We ran DFT-r2SCAN on hexagonal BiPt3O8 [P6_3mc] (at T = 600 K) (remark: metallic, and in good metals electrons carry most of the heat; the lattice part leaves out scattering by electrons, so may be too high) and found that its κ_lat is 6.8 W/(m·K), its k_L (no isotope scattering) is 6.9 W/(m·K), its phonon thermal conductivity for a grain size of 100 nm is 4.6 W/(m·K), its lattice thermal diffusivity is 2.4 mm²/s, its C_V/V is 2.82 MJ/(m³ K) and its anharmonic phonon linewidth as a percentage of phonon frequency (weighted by heat capacity) is 1.8.
We ran DFT-r2SCAN on orthorhombic CaGe2O5 (at T = 300 K) and found that its κ_L along a is 7.7 W/(m·K), its κ_ph ∥ b is 12 W/(m·K) and its κ_ph ∥ c is 12 W/(m·K).
When BaSr2Mn2Si4O14 [C2] (at 300 K) is calculated with r2SCAN+U, the κ_L along a is 2.8 W/(m·K), the κ_ph ∥ b is 3.0 W/(m·K) and the κ_ph ∥ c is 3.8 W/(m·K).
We ran r2SCAN+rVV10 on monoclinic NaTlAc2Te4 [P2/m] (at T = 300 K) and found that its κ_lat is 0.94 W/(m·K), its k_L (no isotope scattering) is 0.95 W/(m·K), its phonon thermal conductivity for a grain size of 100 nm is 0.75 W/(m·K), its lattice thermal diffusivity is 0.88 mm²/s, its C_V/V is 1.07 MJ/(m³ K) and its anharmonic phonon linewidth as a percentage of phonon frequency (weighted by heat capacity) is 4.4.
When tetragonal Zr2FePtSb2 [I-42d] (at T = 300 K) is calculated with DFT-r2SCAN, the κ_lat is 9.5 W/(m·K), the k_L (no isotope scattering) is 9.7 W/(m·K), the phonon thermal conductivity for a grain size of 100 nm is 5.8 W/(m·K), the lattice thermal diffusivity is 4.9 mm²/s, the C_V/V is 1.93 MJ/(m³ K) and the anharmonic phonon linewidth as a percentage of phonon frequency (weighted by heat capacity) is 0.56.
When orthorhombic antiperovskite Ba3GeO (at T = 300 K) is calculated with r2SCAN+rVV10, the κ_L along a is 1.1 W/(m·K), the κ_ph ∥ b is 1.2 W/(m·K) and the κ_ph ∥ c is 1.2 W/(m·K). In the lab, it shows a thermal conductivity of 0.77 W/(m K) (polycrystal, 80.4% dense, 300 K, less the electrons' part, laser flash).
When triclinic SnS [P-1] (at T = 300 K) is calculated with r2SCAN+rVV10, the κ_L along a is 1.7 W/(m·K), the κ_ph ∥ b is 1.2 W/(m·K) and the κ_ph ∥ c is 0.86 W/(m·K). In the lab, SnS (Pnma) shows a thermal conductivity of 1.23 W/(m K) (polycrystal, 295 K, less the electrons' part, laser flash).
When Ca3YRhO6 [R-3c] (at 600 K) is calculated with DFT-r2SCAN, the κ_L along a is 1.6 W/(m·K), the κ_ph ∥ b is 1.6 W/(m·K) and the κ_ph ∥ c is 3.0 W/(m·K).
When orthorhombic Ba6TeS4 [Cmcm] (at T = 300 K) is calculated with r2SCAN+rVV10 (remark: metallic, and in good metals electrons carry most of the heat; the lattice part leaves out scattering by electrons, so may be too high), the κ_lat is 2.0 W/(m·K), the k_L (no isotope scattering) is 2.0 W/(m·K), the phonon thermal conductivity for a grain size of 100 nm is 1.5 W/(m·K), the lattice thermal diffusivity is 1.8 mm²/s, the C_V/V is 1.12 MJ/(m³ K) and the anharmonic phonon linewidth as a percentage of phonon frequency (weighted by heat capacity) is 1.4.
We ran DFT-r2SCAN on YRhTeO6 [P-31c] (at 600 K) and found that its κ_lat is 6.5 W/(m·K), its k_L (no isotope scattering) is 6.5 W/(m·K), its phonon thermal conductivity for a grain size of 100 nm is 4.7 W/(m·K), its lattice thermal diffusivity is 2.1 mm²/s, its C_V/V is 3.03 MJ/(m³ K) and its anharmonic phonon linewidth as a percentage of phonon frequency (weighted by heat capacity) is 1.6.
We ran DFT-r2SCAN on ErPdSb [F-43m] (at 600 K) and found that its κ_lat is 3.5 W/(m·K), its k_L (no isotope scattering) is 3.6 W/(m·K), its phonon thermal conductivity for a grain size of 100 nm is 2.5 W/(m·K), its lattice thermal diffusivity is 2.0 mm²/s, its C_V/V is 1.78 MJ/(m³ K) and its anharmonic phonon linewidth as a percentage of phonon frequency (weighted by heat capacity) is 1.8.
When beta-Ca3Al2N4 (at T = 300 K) is calculated with DFT-r2SCAN, the κ_lat is 5.8 W/(m·K), the k_L (no isotope scattering) is 5.8 W/(m·K), the phonon thermal conductivity for a grain size of 100 nm is 4.0 W/(m·K), the lattice thermal diffusivity is 2.5 mm²/s, the C_V/V is 2.34 MJ/(m³ K) and the anharmonic phonon linewidth as a percentage of phonon frequency (weighted by heat capacity) is 1.8.